Simulation summary

1. Mg2TaN3 (C2/c), +0.75% uniaxial strain along [010]: r²SCAN cell volume per atom 12.3 Å3/atom
2. C2H14F4O5SZr (P-1, triclinic): SevenNet-0+D3(BJ) (machine-learned potential) cell volume per atom 9.5 Å3/atom [measured: volume = 9.93 Å³/atom (293 K, diffraction)]